Computed values

orthorhombic Ni$_{8}$TiZrAs$_{4}$ (Cmmm)
functional: PBE
calculated energy band gap: 0.0 eV

orthorhombic MoWS$_{4}$ (Pmma), sheet, 1 layer
functional: HSE06@PBE
calculated energy band gap: 2.4 eV
experiment: MoWS4 (alloy, P63/mmc): optical gap = 1.87 eV (1 layer, reflectance contrast at room temperature)

R-Nb$_{2}$O$_{5}$ (100) surface, 19.4 Å film
functional: LAK
calculated energy band gap: 1.9 eV
experiment: bulk Nb2O5 (U3O8 type): band gap = 3.3 eV

Sr2TiSnO6 (Fm-3m)
functional: HSEsol
calculated energy band gap: 4.7 eV